Calculated properties

The (001) facet of wolframite-type MgMoO$_4$ (9.8 Å slab) was studied in TM, where its electron affinity equals 4.59 eV.
Within DFT-PBEsol, the (110) facet of H$_6$LiNa$_2$Rh (space group #225) (7.6 Å slab) is found to have an electron affinity of 2.75 eV.
Within HISS, the (11$\bar{2}$0) facet of AsBiK$_6$ (space group #187) (11.9 Å slab) is found to have an electron affinity of 2.13 eV.
Within HSEsol, the (010) facet of AgRb$_2$S$_4$Ta (space group #70) (16.9 Å slab) is found to have an electron affinity of 2.72 eV.
The (010) facet of O$_3$TiZn (space group #36) (13.7 Å slab) was studied in HISS, where its electron affinity equals 2.98 eV.
The (11$\bar{2}$0) facet of AlBInP$_3$ (space group #156) (7.4 Å slab) was studied in hybrid DFT (HSE06), where its electron affinity equals 4.16 eV.
Within HSEsol, an atomically thin sheet of Br$_2$HLa (space group #194) (2L) is found to have an electron affinity of 2.84 eV.
Within DFT-PBEsol, the (010) surface of CdHg4SeTe4 (space group Imm2) (9.1 Å film) is found to have an electron affinity of 4.36 eV.
Within TASK, the (11$\bar{2}$0) facet of CdInSbSe (space group #160) (13.4 Å slab) is found to have an electron affinity of 3.48 eV.
An atomically thin sheet of AlGe$_2$O$_6$Ta (space group #146) (2L) was studied in rev-vdW-DF2 (remark: doubtful), where its electron affinity equals 3.16 eV.
An atomically thin sheet of Se$_2$Zr (space group #187) (2L) was studied in rev-vdW-DF2 (remark: doubtful: the result may have an error that comes from the set-up or the analysis), where its electron affinity equals 5.59 eV. When Se2Zr (P-3m1) is measured, the electron affinity is 5.02 eV ((001) face, photoemission threshold minus known band gap).
The (11$\bar{2}$0) facet of HgS$_3$Zn$_2$ (space group #156) (9.7 Å slab) was studied in DFT-PBEsol, where its electron affinity equals 4.33 eV.
The (100) facet of Ga$_5$P$_4$Sb (space group #82) (17.6 Å slab) was studied in DFT (LDA), where its electron affinity equals 3.74 eV.
Within TM, MgTl2SiTe4(100) (space group I-42m, no. 121) (8.3 Å thick film) is found to have an electron affinity of 4.44 eV.
Within DFT (r2SCAN), an atomically thin sheet of BSe (space group #160) (1-layer) is found to have an electron affinity of 2.88 eV.
The (10-10) surface of Pb3Sn3S2Se4 (space group P-3m1) (7.3 Å film) was studied in vdW-DF3-opt1, where its electron affinity equals 4.40 eV.
Within PBEsol+D3(BJ), an atomically thin sheet of GaInSSe (space group #156) (2L) (remark: doubtful) is found to have an electron affinity of 4.49 eV.
Within rVV10, an atomically thin sheet of IrS$_4$Sn (space group #10) (2L) is found to have an electron affinity of 5.53 eV.
Within hybrid DFT (HSE06), the (100) surface of Ba2MgP2 (space group Cmc21) (8.9 Å film) is found to have an electron affinity of 2.29 eV.
Within SCAN, the (100) facet of O$_4$SiZn$_2$ (space group #121) (11.8 Å slab) is found to have an electron affinity of 5.24 eV.
The (100) facet of O$_8$SrV$_3$ (space group #12) (12.9 Å slab) was studied in DFT (r2SCAN), where its electron affinity equals 4.96 eV.
An atomically thin sheet of SSb$_4$Te$_5$ was studied in MGGAC, where its electron affinity equals 4.05 eV.
The (11$\bar{2}$0) facet of In$_5$N$_3$P$_2$ (space group #160) (3.7 Å slab) was studied in DFT (LDA), where its electron affinity equals 4.29 eV.
The (010) facet of AuCdKS$_2$ (space group #13) (5.3 Å slab) was studied in HISS, where its electron affinity equals 2.30 eV.
The (010) surface of Sr2AlGeAs (space group P21/m) (12.8 Å film) was studied in DFT-PBEsol, where its electron affinity equals 2.99 eV.
The (100) surface of In3PAs2 (space group Imm2) (4.3 Å film) was studied in DFT-PBEsol, where its electron affinity equals 3.62 eV.
The (010) facet of InPRb (space group #12) (10.4 Å slab) was studied in DFT-PBEsol, where its electron affinity equals 2.33 eV.
Within DFT (LDA), the (100) facet of AgHgRbTe$_2$ (space group #12) (13.7 Å slab) is found to have an electron affinity of 3.89 eV.
An atomically thin sheet of Br$_6$CaSn$_2$ (space group #12) (3L) was studied in DFT (LDA), where its electron affinity equals 4.40 eV.
Within r2SCAN+SOC, the (110) facet of CdMgSSe (space group #123) (10.9 Å slab) is found to have an electron affinity of 4.58 eV.
The (010) facet of CdPb$_2$SeTe$_2$ (space group #44) (6.2 Å slab) was studied in DFT (LDA), where its electron affinity equals 4.26 eV.
A sheet of Sn2PtSe6 (space group P-31m) (1 layer) was studied in rVV10, where its electron affinity equals 4.87 eV.